{"formula": "GeTe2", "sg": "No. 14", "xc": "r²SCAN+D3(BJ)", "ρ_calc [g/cm^3]": 5.425, "nearest-neighbor distance averaged over all atoms [angstrom]": 2.598, "unit cell dimension a [angstrom]": 7.251, "unit-cell parameter b [angstrom]": 8.382, "lattice parameter c [angstrom]": 6.964, "∠(a, c) of the conventional cell [deg]": 108.5}
{"formula": "MgY2Cd", "sg": "No. 99", "xc": "r2SCAN", "ρ_calc [g/cm^3]": 4.813, "nearest-neighbor distance averaged over all atoms [angstrom]": 3.188, "unit cell dimension a [angstrom]": 3.459, "lattice parameter c [angstrom]": 9.072, "mean distance d_avg of the 13 nearest atoms from the Cd site [angstrom]": 3.323}
{"formula": "Be2Zn3Se3TeS", "sg": "No. 8", "xc": "HSE06", "ρ_calc [g/cm^3]": 4.840, "nearest-neighbor distance averaged over all atoms [angstrom]": 2.274, "unit cell dimension a [angstrom]": 12.86, "unit-cell parameter b [angstrom]": 3.903, "lattice parameter c [angstrom]": 9.525, "∠(a, c) of the conventional cell [deg]": 118.8}
{"formula": "MoZn4", "sg": "No. 229", "xc": "r2SCAN", "ρ_calc [g/cm^3]": 5.729, "nearest-neighbor distance averaged over all atoms [angstrom]": 2.562, "unit cell dimension a [angstrom]": 5.918, "mean distance d_avg of the 2 nearest atoms from the Zn site [angstrom]": 2.562}
{"formula": "Ni6AgSb", "sg": "P-6m2", "xc": "r2SCAN", "ρ_calc [g/cm^3]": 9.749, "nearest-neighbor distance averaged over all atoms [angstrom]": 2.517, "unit cell dimension a [angstrom]": 5.230, "lattice parameter c [angstrom]": 4.183, "mean distance d_avg of the 12 nearest atoms from the Ag site [angstrom]": 2.619}
{"formula": "MgMoO4", "sg": "No. 15", "xc": "HSE06", "ρ_calc [g/cm^3]": 4.433, "nearest-neighbor distance averaged over all atoms [angstrom]": 1.828, "unit cell dimension a [angstrom]": 10.74, "unit-cell parameter b [angstrom]": 5.841, "lattice parameter c [angstrom]": 4.798, "∠(a, c) of the conventional cell [deg]": 113.5}
{"formula": "Sr2TlInCl6", "sg": "No. 146", "xc": "r2SCAN", "ρ_calc [g/cm^3]": 3.471, "nearest-neighbor distance averaged over all atoms [angstrom]": 2.936, "unit cell dimension a [angstrom]": 7.802, "lattice parameter c [angstrom]": 19.25, "average distance from Cl to its 4 nearest neighbors [angstrom]": 3.060}
{"formula": "brannerite-type CuV2O6", "sg": "No. 12", "xc": "r2SCAN", "remark": "doubtful: the cells may differ in a second way, such as a distortion that only some of them made, so their differences needn't come from the stated change", "ρ_calc [g/cm^3]": 4.381, "nearest-neighbor distance averaged over all atoms [angstrom]": 1.727, "unit cell dimension a [angstrom]": 9.197, "lattice parameter c [angstrom]": 6.508, "∠(a, c) of the conventional cell [deg]": 109.0}
{"formula": "ScCuOSe", "sg": "No. 129", "xc": "r2SCAN", "ρ_calc [g/cm^3]": 5.704, "nearest-neighbor distance averaged over all atoms [angstrom]": 2.302, "unit cell dimension a [angstrom]": 3.687, "lattice parameter c [angstrom]": 8.714, "mean distance d_avg of the 4 nearest atoms from the Se site [angstrom]": 2.503}
{"formula": "HfTa5Sn2", "sg": "No. 115", "xc": "r2SCAN", "ρ_calc [g/cm^3]": 14.44, "nearest-neighbor distance averaged over all atoms [angstrom]": 2.736, "unit cell dimension a [angstrom]": 5.339, "lattice parameter c [angstrom]": 5.329, "average distance from Hf to its 14 nearest neighbors [angstrom]": 3.107, "average distance from Ta to its 14 nearest neighbors [angstrom]": 3.099}
{"formula": "CrB-type YGe", "sg": "No. 63", "xc": "PBEsol", "ρ_calc [g/cm^3]": 6.096, "nearest-neighbor distance averaged over all atoms [angstrom]": 2.794, "unit cell dimension a [angstrom]": 4.247, "unit-cell parameter b [angstrom]": 10.61, "lattice parameter c [angstrom]": 3.905, "mean distance d_avg of the 2 nearest atoms from the Ge site [angstrom]": 2.649, "expt.": "a = 4.262, b = 10.694, c = 3.941 Å (powder, diffraction, on the paper's own axes)"}
{"formula": "RhPtZnSn", "sg": "No. 47", "xc": "r2SCAN", "ρ_calc [g/cm^3]": 12.87, "nearest-neighbor distance averaged over all atoms [angstrom]": 2.737, "unit cell dimension a [angstrom]": 3.642, "unit-cell parameter b [angstrom]": 4.087, "lattice parameter c [angstrom]": 4.177, "mean distance d_avg of the 12 nearest atoms from the Sn site [angstrom]": 2.810}
{"formula": "NaLi3Cu4S4", "sg": "No. 12", "xc": "HSE06", "ρ_calc [g/cm^3]": 3.779, "nearest-neighbor distance averaged over all atoms [angstrom]": 2.426, "unit cell dimension a [angstrom]": 15.63, "unit-cell parameter b [angstrom]": 3.860, "lattice parameter c [angstrom]": 6.841, "∠(a, c) of the conventional cell [deg]": 114.8}
{"formula": "YCuAu2", "sg": "P4/mmm", "xc": "r2SCAN", "ρ_calc [g/cm^3]": 11.90, "nearest-neighbor distance averaged over all atoms [angstrom]": 2.964, "unit cell dimension a [angstrom]": 4.354, "lattice parameter c [angstrom]": 4.022, "mean distance d_avg of the 12 nearest atoms from the Cu site [angstrom]": 3.002}
{"formula": "Ir3P3I5Cl", "sg": "No. 157", "xc": "r²SCAN+D3(BJ)", "ρ_calc [g/cm^3]": 7.454, "nearest-neighbor distance averaged over all atoms [angstrom]": 2.452, "unit cell dimension a [angstrom]": 6.394, "lattice parameter c [angstrom]": 8.428, "average distance from Ir to its 6 nearest neighbors [angstrom]": 2.534}
{"formula": "Mn2CoGe", "sg": "F-43m", "case": "-1% biaxial strain in the (001) plane", "xc": "r2SCAN", "remark": "doubtful: the run may have ended in a false, metastable or unconverged electronic or spin state", "ρ_calc [g/cm^3]": 7.612, "nearest-neighbor distance averaged over all atoms [angstrom]": 2.577, "ε_⊥ (normal to the (001) plane) [%]": 2.000}
{"formula": "GeO2", "sg": "Pa-3", "xc": "r2SCAN", "ρ_calc [g/cm^3]": 6.720, "nearest-neighbor distance averaged over all atoms [angstrom]": 1.918, "unit cell dimension a [angstrom]": 4.694, "average distance from Ge to its 6 nearest neighbors [angstrom]": 1.918, "expt.": "GeO2 (rutile, P42/mnm): density 6.26 g/cm³ (X-ray)"}
{"formula": "SnIrF6", "sg": "No. 148", "xc": "PBEsol", "ρ_calc [g/cm^3]": 5.878, "nearest-neighbor distance averaged over all atoms [angstrom]": 2.001, "lattice parameter c [angstrom]": 14.93}
{"formula": "ZrV3Ru4", "sg": "No. 123", "xc": "PBEsol", "ρ_calc [g/cm^3]": 9.523, "nearest-neighbor distance averaged over all atoms [angstrom]": 2.601, "unit cell dimension a [angstrom]": 4.247, "lattice parameter c [angstrom]": 6.268, "mean distance d_avg of the 8 nearest atoms from the Zr site [angstrom]": 2.722}
{"formula": "Rb2CsTeH", "sg": "No. 123", "xc": "HSE06", "ρ_calc [g/cm^3]": 3.785, "nearest-neighbor distance averaged over all atoms [angstrom]": 3.100, "unit cell dimension a [angstrom]": 5.699, "lattice parameter c [angstrom]": 5.843, "mean distance d_avg of the 2 nearest atoms from the Cs site [angstrom]": 2.921}
{"formula": "Ba2Sr2AsSbI2", "sg": "No. 10", "xc": "HSE06", "ρ_calc [g/cm^3]": 4.476, "nearest-neighbor distance averaged over all atoms [angstrom]": 3.323, "unit cell dimension a [angstrom]": 8.410, "unit-cell parameter b [angstrom]": 4.850, "lattice parameter c [angstrom]": 8.622, "∠(a, c) of the conventional cell [deg]": 108.2}
{"formula": "Be4SeS3", "sg": "No. 107", "xc": "HSE06+D3", "ρ_calc [g/cm^3]": 2.619, "nearest-neighbor distance averaged over all atoms [angstrom]": 2.120, "unit cell dimension a [angstrom]": 4.932, "lattice parameter c [angstrom]": 11.01, "average distance from Se to its 4 nearest neighbors [angstrom]": 2.232, "average distance from S to its 4 nearest neighbors [angstrom]": 2.110}
{"formula": "InGa2Al2Sb5", "sg": "No. 44", "xc": "r2SCAN", "ρ_calc [g/cm^3]": 5.024, "nearest-neighbor distance averaged over all atoms [angstrom]": 2.678, "unit cell dimension a [angstrom]": 4.411, "unit-cell parameter b [angstrom]": 22.07, "lattice parameter c [angstrom]": 6.226, "mean distance d_avg of the 4 nearest atoms from the Sb site [angstrom]": 2.702}
{"formula": "In3Ga2Al2Sb7", "sg": "No. 119", "xc": "r2SCAN", "ρ_calc [g/cm^3]": 5.209, "nearest-neighbor distance averaged over all atoms [angstrom]": 2.721, "unit cell dimension a [angstrom]": 4.472, "lattice parameter c [angstrom]": 44.33, "mean distance d_avg of the 4 nearest atoms from the Sb site [angstrom]": 2.741}